First-principles data

Antimony replacing tin (Sb(Sn)) (site 2 of 3) in LuMn6Sn6 (P6/mmm, no. 191) (sublattice concentration 1/18) was studied in r2SCAN, where its density of states within about 0.4 eV of the Fermi level equals 0.660 states/eV per atom, its spin polarisation near the Fermi level equals -43.58 %, its net spin moment of the cell equals 61.5 μB and its largest spin moment on one atom equals 3.754 μB.
CuLaNiY (Amm2, no. 38) was studied in PBEsol, where its density of states within about 0.2 eV of the Fermi level equals 0.847 states/eV per atom, its shear modulus (Hill average) equals 19.36 GPa, its Young's modulus (Hill average) equals 52.84 GPa, its Poisson's ratio (Hill average) equals 0.365, its longitudinal speed of sound in a polycrystal equals 3.661 km/s and its transverse speed of sound in a polycrystal equals 1.689 km/s.
Within SOGGA, bismuth replacing silicon (Bi(Si)) in high-pressure clinoenstatite (MgO3Si) (C2/c, no. 15) (sublattice concentration 1/8) (remark: doubtful: it includes the strain energy of another functional's geometry) is found to have a substitution energy of 7.5 eV.
A neutral missing rhodium atom (v(Rh)) in MoPRh (Pnma, no. 62) (24-atom cell, chemical potentials of the pure elements) was studied in PBEsol, where its defect formation energy equals 1.9 eV.
The (11-20) surface of CaYPd4Al2 (P-6m2) (4.3 Å film) was studied in r²SCAN+D3(BJ), where its work function equals 3.7 eV.
Within SevenNet-l3i5 (machine-learned potential), the CuO6Y3 (110) surface (P-1, no. 2) (5.8 Å slab) is found to have a surface energy of 0.8 J/m².
The (101) surface of Ti5Te4 (I4/m) (13.8 Å film) was studied in PET-OMat-S (machine-learned potential), where its surface energy equals 1.0 J/m².
Within HSE06, a neutral missing calcium atom (v(Ca)) in ordered Sr0.5Ca0.5Ga2 (F-43m, no. 216) (simulation box of 48 atoms) (remark: doubtful) is found to have a density of states within about 0.4 eV of the Fermi level of 0.454 states/eV per atom.
A sheet of SnGeS3 (P21/c) (2 layers) was studied in r²SCAN+rVV10, where its mean distance to the nearest neighbour equals 2.292 Å, its height between the outermost atoms equals 14.39 Å and its mean spacing of the layers equals 7.102 Å.
Within r2SCAN, a (100)-oriented film of AuY (~11 Å thick) is found to have a work function of 3.3 eV.
La3Mg3PdPt2 (P-62m, no. 189) was studied in PBEsol, where its elastic constant C33 equals 109.5 GPa, its elastic constant C44 equals 35.99 GPa, its Poisson's ratio (Hill average) equals 0.337, its longitudinal speed of sound in a polycrystal equals 3.752 km/s, its transverse speed of sound in a polycrystal equals 1.861 km/s and its elastic Debye temperature equals 219.1 K.
Mercury replacing copper (Hg(Cu)) in a sheet of CuC4N2H4Cl2 (sublattice concentration 1/4) was studied in LDA, where its ionization potential equals 5.6 eV.
A neutral missing sulfur atom (v(S)) in ORb2S2Zn2 (C2/m, no. 12) (simulation box of 28 atoms) was studied in HISS, where its theoretical widest gap near the Fermi level equals 2.168 eV and its theoretical gap between filled and empty levels equals 2.168 eV.
Within MS-B86bl, neutral interstitial gallium (Ga(i)) in Al4GaRhSc (P4/mmm, no. 123) (28-atom cell, chemical potentials of the pure elements) (remark: doubtful: it includes the strain energy of another functional's geometry) is found to have a defect formation energy of 1.6 eV.
As measured, AgGaO2 (R-3m) has an optical gap of 2.38 eV (optical onset). α-AgGaO2 (R-3m) was studied in revM11, where its theoretical band gap equals 7.8 eV.
the FeIr4Ru (110) surface (Pmmm, no. 47) (6.5 Å slab) was studied in HSE03, where its theoretical band gap equals 0.0 eV.
Mn2Ni9Pt (Cmmm, no. 65) was studied in r2SCAN, where its energy of formation equals -0.2 eV per atom.
A neutral missing zinc atom (v(Zn)) (site 3 of 5) in Cd2MgO8Zn5 (Pm, no. 6) (simulation box of 32 atoms) was studied in r²SCAN+D3(BJ)-ATM, where its net spin moment of the cell equals 2 μB and its largest spin moment on one atom equals 0.502 μB.
the Ag7Cu2 (100) surface (P-1, no. 2) (9.6 Å slab) was studied in r2SCAN (remark: doubtful: a label or description may not fit the structure that was computed), where its surface energy equals 1.2 J/m².
Within PBEsol, a neutral missing boron atom (v(B)) in AlBN2 (P-4m2, no. 115) (simulation box of 32 atoms) (remark: doubtful: the cell, or its vacuum, may be too small for this result) is found to have a net spin moment of the cell of 0.499 μB and a largest spin moment on one atom of 0.165 μB.
the CuMn4Ti5 (110) surface (P4/mmm, no. 123) (8.4 Å slab) was studied in r2SCAN (remark: doubtful), where its surface energy equals 1.9 J/m².
Within r2SCAN, lithium replacing molybdenum (Li(Mo)) in Cr3Si-type AlMo3 (sublattice concentration 1/24) is found to have a lattice constant a of 4.943 Å, a mean distance from the doped site to its 14 nearest neighbours of 2.876 Å and a change in volume per atom of -0.151 %.
Within r2SCAN, a neutral Ga-on-Sc antisite in Y2ScGaN (P4/mmm) (30-atom cell) is found to have a mean outward shift of the defect site's first shell of neighbours of 0.205 Å and a largest shift of a host atom of 0.354 Å.
A neutral missing tellurium atom (v(Te)) (site 2 of 3) in MoS5Te3W3 (Pm, no. 6) (24-atom cell, chemical potentials of the pure elements) was studied in LDA (remark: doubtful: it includes the strain energy of another functional's geometry), where its defect formation energy equals 2.5 eV.
Scandium replacing niobium (Sc(Nb)) in Cr3FeNb2 (R-3m, no. 166) (sublattice concentration 1/8) was studied in HSE06 (remark: doubtful: it includes the strain energy of another functional's geometry), where its substitution energy equals 0.5 eV.
When undoped AuCsI4O12 (C2) is measured, the band gap is 2.6 eV. Within DD-RSH-CAM, nitrogen replacing oxygen (N(O)) (site 3 of 6) in AuCsI4O12 (C2, no. 5) (8.33% N-doped) is found to have a theoretical widest gap near the Fermi level of 4.929 eV, a theoretical gap between filled and empty levels of 4.929 eV, a net spin moment of the cell of 1 μB and a largest spin moment on one atom of 0.694 μB.
the marcasite-type NiSe2 (100) surface (9.7 Å slab) was studied in r2SCAN, where its mean distance to the nearest neighbour equals 2.358 Å, its distance between the film's outermost nuclei equals 9.165 Å and its shortest distance between two atoms equals 2.255 Å.
Ir10La6Pd2Sb9Sc3 (C2, no. 5) (middle pair) was studied in PBEsol, where its density of states within about 0.4 eV of the Fermi level equals 0.675 states/eV per atom and its interaction energy of the pair (negative for attraction) equals 0.033 eV.
In4AlN2As3 (R3m) was studied in PBEsol, where its energy of formation equals 0.0 eV per atom.
Within r2SCAN, a neutral O vacancy (6-fold site) in Li2MgTiO4 (I-4m2) (40-atom cell, from the pure elements) is found to have a defect formation energy of 6.2 eV.
Within r2SCAN, Ni substituting for Sb (5-fold site) in stibnite Sb2S3 (Pnma) (1 in 16) (remark: doubtful: it includes the strain energy of another functional's geometry) is found to have a substitution energy of 0.8 eV.
Within HSE06, a (001)-oriented film of InSe (~9 Å thick) (remark: doubtful) is found to have a work function of 4.2 eV.